Simulation summary

## BaPbZr2O6 (P4/mmm)
LAK results
remark: doubtful: it includes the strain energy of another functional's geometry
E_f: -3.21 eV atom⁻¹

## VFeN2 (P-4m2)
PET-OMat-S (machine-learned potential) results
E_f: -0.55 eV atom⁻¹

## InAu (Pm-3m)
PET-OMAD-S (machine-learned potential) results
volume: 20.1 Å^3/atom

## SnTiPb₂O₆ (P4/mmm), at 15 GPa
MACE-MPA-0 (machine-learned potential) results
volume: 12.3 Å^3/atom

## VHfS₄ (P2₁/c)
r2SCAN results
net magnetization: 0.17 μB per atom

## ordered Na₀.₅Li₂.₅As (P3m1)
LDA results
volume: 16.6 Å^3/atom

## CuZnS2 (P3m1), +1% biaxial strain in the (0001) plane
PBEsol results
lattice parameter a: 3.705 angstrom
lattice constant c: 6.129 angstrom
D_calc: 4.401 g cm⁻³
average distance from each atom to its closest neighbor: 2.268 angstrom
shortest Zn–X distance (X in the first shell): 2.298 angstrom
longest center-to-vertex distance in the Zn coordination polyhedron: 2.313 angstrom

## ScGe₂SbTe₅ (P3m1), -2.4% biaxial strain in the (0001) plane, other dimensions held
rVV10 results
average distance from each atom to its closest neighbor: 2.927 angstrom
shortest Te–X distance (X in the first shell): 2.894 angstrom
longest center-to-vertex distance in the Te coordination polyhedron: 3.127 angstrom

## cubic TiBaO₃ (Pm-3m), started as Pmmm
MACE-MPA-0+D3(BJ) (machine-learned potential) results
volume: 12.9 Å^3/atom
measured: volume 12.86 Å³/atom (diffraction)

## SnCuCo (P6₃/mmc)
MACE-MPA-0 (machine-learned potential) results
lowest Γ-point phonon frequency excluding acoustic modes (imaginary reported as negative): 29.23 1/cm

## In₂AgRhBa (I4mm)
SevenNet-0 (machine-learned potential) results
remark: doubtful: it relaxed to a cell whose proportions differ from the given one's by over 8%
volume: 26.7 Å^3/atom

## NbMo (Cmmm), -1.5% biaxial strain in the (100) plane
r2SCAN results
lattice parameter a: 3.261 angstrom
lattice parameter b: 4.526 angstrom
lattice constant c: 4.437 angstrom
D_calc: 9.575 g cm⁻³
average distance from each atom to its closest neighbor: 2.753 angstrom
shortest Mo–X distance (X in the first shell): 2.753 angstrom

## Sn₂GeC (P-4m2)
PBEsol results
E_f: 0.63 eV atom⁻¹

## Ti₂SnBa₃O₉ (P4/mmm), +1.6% uniaxial strain along [001], other dimensions held
rigid-ion Morse (force field) results
energy difference ΔE with respect to the unstrained lattice: 2.464 meV atom⁻¹
uniaxial stress (tension positive): 3.630 GPa

## VMnAuF₆ (P4₂nm)
PBE+U results
net magnetization: 0.78 μB per atom

## Sn₆O (P-31c)
PBEsol results
remark: doubtful: it includes the strain energy of another functional's geometry
E_f: -0.25 eV atom⁻¹